C2 N2 Si3 Zn1 (P$\bar{4}$m2), (114) face
functional: r2SCAN
surface energy: 2.6 J/m2

Sr2WO5 (Pnma)
functional: r2SCANh
volume: 14 Å³/atom

Mn1 W1 Zr1 (Imma), (011) face
functional: RPBE
adsorption energy of H by RPBE: -0.63 eV
adsorption energy of N by RPBE: -1.48 eV
adsorption energy of H less that of N by RPBE: 0.85 eV

Ba7 Ca8 Li1 O32 (P1)
functional: PBE0
energy of formation: -1.9 eV/atom

As1 Nd1 O3 (Pnma)
functional: HSE06
remark: 4f levels left out
calculated least direct gap: 4.06 eV

As3 Cs1 Zn4 (P4/mmm)
functional: r2SCAN
energy of formation: -0.4 eV/atom

F1 La8 O31 Pd1 Ta7 (P1), (100) face
functional: r2SCAN
surface energy: 1.1 J/m2

AlWO4 (C2/m), (31-1) surface
functional: r2SCAN+U
surface energy: 1.5 J/m2

Au1 Ca8 Gd15 O32 (C2/m)
functional: HSE06
energy of formation: -3.2 eV/atom

Cu2 K4 S1 Te2 (I$\bar{4}$2m)
functional: r2SCAN
net moment: 0.0 μB/atom

Ra3In4Se5 (P-3m1)
functional: r2SCAN+rVV10
density: 6.34 g/cm³
energy above competing phases: 83 meV/atom
cohesive energy: 3.71 eV/atom

Ba1 F2 H1 La1 O1 (P2$_{1}$/m)
functional: HSE06
calculated band gap: 5.3 eV

Zr4W5Mo3 (R-3m)
functional: r2SCAN
shear modulus: 80 GPa
Young's modulus: 213 GPa

Ba1 Ca1 Li4 N6 Si2 Sr1 (P1), (001) face
functional: r2SCAN
remark: may be polar
surface energy: 1.1 J/m2

Lu2Si3O3N4 (P-421m), (102) surface
functional: r2SCAN
surface energy: 1.9 J/m2

O7 Sc2 Ti2 (C2/m)
functional: HSE06
energy of formation: -3.5 eV/atom

Be4 Mg1 N4 Sr1 (P4/mcc)
functional: HSE06
net moment: 0.0 μB/atom

Li3N (P6/mmm)
functional: HSE06
calculated band gap: 2.0 eV
observed: band gap = 2.18 eV (hexagonal alpha-Li3N, single crystal, optical measurement)

Li4CdZnIn4Se4S6 (P21/m)
functional: HSE06
calculated least direct gap: 2.39 eV

Mg1 Sr4 Te5 (R$\bar{3}$m)
functional: r2SCAN
electronic permittivity by r2SCAN: 5.78

H6 Mg1 S14 Sc8 Se2 (C2)
functional: the study of doping limits (r2SCAN, against HSE06's band edges)
n-type doping limit below the conduction-band bottom: 0.97 eV
p-type doping limit above the valence-band top: 1.00 eV
lower doping limit: 0.97 eV

Sc7TiV7O28(CO4) (Fmm2), (101) surface
functional: r2SCAN
surface energy: 0.7 J/m2

C1 Cl1 Pa2 (R$\bar{3}$m)
functional: r2SCAN+rVV10
shear modulus: 72 GPa
Young's modulus: 178 GPa

GaAl2N3 (P3m1)
functional: r2SCAN
shear modulus: 126 GPa
Young's modulus: 314 GPa

B1 Co1 Cr1 (Pnma)
functional: r2SCAN
bulk modulus: 223 GPa

Ag1 Se2 Tm1 (Pnma)
functional: r2SCAN
energy of formation: -1.4 eV/atom

Fe4Co (I4/mmm), (101) surface
functional: r2SCAN
surface energy: 2.8 J/m2

C3 Nd4 O4 (P$\bar{1}$)
functional: r2SCAN
volume: 16 Å³/atom

Au5Al6O12 (P2/m), (100) surface
functional: r2SCAN
surface energy: 1.1 J/m2

F1 H1 O9 Zn9 (Pm)
functional: HSE06+D3
volume: 11 Å³/atom

Li2TiN2 (Pmma), neutral N vacancy
functional: r2SCAN
change of the net moment by a vacancy: 0.00 μB

Al1 Nb1 Pt1 (Cmcm)
functional: r2SCAN
density: 11.11 g/cm³
energy above competing phases: 2 meV/atom
states at Fermi level: 0.34 per eV per atom